First-principles data

When ordered In<sub>0.75</sub>Ga<sub>0.25</sub>P (Pmm2) is calculated with DFT (r2SCAN), the formation energy is -0.40 eV/atom.

We ran DFT (LDA) on gamma-CuI (F-43m) and found that its volume is 26.2 Å³/atom. When CuI (F-43m) is measured, the volume is 27.74 Å³/atom (diffraction).